With N12, we obtain for the (0001) surface of Ti3Mo2 [R-3m] (13.7 Å film) (remark: doubtful: it includes the strain energy of another functional's geometry) a surface energy γ of 2.5 J m⁻².
With DFT (r2SCAN), we obtain for a Sb1 Sc2 Se1(001) slab [Pnma] (20.2 Å thin film) an average nearest-neighbor distance of 2.681 Å, a distance between the top and bottom atomic planes of the slab of 19.24 Å and a minimum interatomic distance of 2.465 Å.
Calculations on Hf on the Ru site in L12 NbRu3 [Pm-3m] (1 in every 24 substituted) with DFT (PBEsol) yield an a of 3.873 Å, a mean dopant-site bond length (CN = 12) of 2.825 Å and a change in cell volume per atom of 1.695 %.
Calculations on a Cd5 S1 Se3 Te1(11-20) slab [R3m] (8.6 Å thin film) with DFT (r2SCAN) yield a surface energy γ of 0.3 J m⁻².
With HISS+SOC, we obtain for an In2 O6 Sn1 Sr1(11-20) slab [R-3] (11.1 Å thin film) a CBM depth below vacuum of 3.9 eV.
With DFT (r2SCAN), we obtain for Ca1 In1 Mg1 [P4/nmm] an atomic volume of 28 A^3/atom.
With DFT (r2SCAN), we obtain for a Co1 Ni4(10-11) slab [R-3m] (4.2 Å thin film) a N(E) within ~0.2 eV of EF of 1.100 states/eV per atom, a spin polarization near EF of -73.38 % and a maximum atom-resolved spin moment of 2.051 μB.
Calculations on the (11-20) surface of Zr2AlN [R-3m] (8.0 Å film) with DFT (r2SCAN) yield a surface energy γ of 1.9 J m⁻².
Calculations on an Al1 Mo1(001) slab [Fd-3m] (9.3 Å thin film) with DFT (PBEsol) yield a surface energy γ of 2.5 J m⁻².
Calculations on a Hf4 N4 Ti1(001) slab [I4/m] (6.8 Å thin film) with DFT (r2SCAN) yield a N(E) within ~0.2 eV of EF of 0.385 states/eV per atom.
Calculations on Hg on the Al site in Al2 Au1 Zr1 [P4/mmm] (1 in every 16 substituted) with vdW-DF2 (remark: doubtful) yield a ΔE_sub of 1.5 eV.
Calculations on S substituting for N in Ba4N2FBr [R-3m] (1 in 8) with DFT (PBEsol) (remark: doubtful) yield a net spin magnetic moment per cell of 0.329 μB and a maximum atom-resolved spin moment of 0.010 μB.
Calculations on Mn on the Zn site in LiNbO3-type zinc metatitanate [R3c] (with 25% manganese) with DSH yield a calculated largest Eg near the Fermi energy of 4.405 eV, a calculated energy of the lowest unoccupied state relative to the highest occupied state of 4.405 eV, a net spin magnetic moment per cell of 5 μB and a maximum atom-resolved spin moment of 4.626 μB. Measurements on undoped ZnTiO3 (R-3) find a band gap of 3.1 eV.
Calculations on neutral C at an interstitial site in Cu4 La3 P4 [Immm] (simulation box of 33 atoms) with DFT (r2SCAN) yield a largest host-atom relaxation distance of 0.126 Å.
Calculations on a potassium metathioborate(10-11) slab [R-3c] (10.7 Å thin film) with hybrid DFT (HSE06) yield an ionization energy of 5.8 eV.
Calculations on Pb5S2I6 [C2/m] with r²SCAN+rVV10 yield a calculated minimum direct band gap of 2.086 eV. As measured, Pb5S2I6 (C2/m) has a band gap of 1.73 eV (diffuse reflectance).
Calculations on neutral antisite Nb on the Te sublattice in Br3 Nb1 Te1 [P2/c] (40-site supercell, all Δμ = 0 relative to the elemental phases) with DFT-LDA (remark: doubtful: it includes the strain energy of another functional's geometry) yield a defect formation energy of 0.9 eV.
With DFT (PBEsol), we obtain for Ba2 O8 Zr3 [C2/m] a Hill shear modulus of 40.89 GPa, a VRH Young's modulus of 109.0 GPa, a Poisson's ratio (Voigt–Reuss–Hill average) of 0.333, a polycrystalline longitudinal elastic wave velocity vl of 5.552 km s⁻¹ and an aggregate shear-wave velocity VS of 2.777 km s⁻¹.
Calculations on Cd1 Hg1 Se8 Zn6 [Cm] with AM05 (remark: doubtful: it includes the strain energy of another functional's geometry) yield a formation energy per atom of -0.5 eV per atom.
With DFT (r2SCAN), we obtain for As1 Cu3 Pd4 [I4/mmm] a N(E) within ~0.4 eV of EF of 0.399 states/eV per atom.
Calculations on a copper antimony disulfide(110) slab [C2/c] (9.8 Å thin film) with DFT-LDA (remark: doubtful: it includes the strain energy of another functional's geometry) yield a surface energy γ of 0.2 J m⁻².
Calculations on a neutral Sn vacancy (site 5 of 5) in Sn5Ge4Si [Cm] (30-atom cell, from the pure elements) with DFT (PBEsol) yield a defect formation energy of 2.2 eV.
Calculations on Y substituting for Hf in HfCuGe2 [P4/nmm] (1 in 8) with DFT (r2SCAN) yield a N(E) within ~0.4 eV of EF of 0.366 states/eV per atom.
With DFT (r2SCAN), we obtain for Mn on the Mg site (next to 4 Mg and 12 Zn) in Ir1 Mg3 Zn8 [P3m1] (1 in every 9 substituted) an a of 5.020 Å, a unit-cell parameter c of 8.119 Å, a mean dopant-site bond length (CN = 16) of 2.961 Å and a change in cell volume per atom of -1.212 %.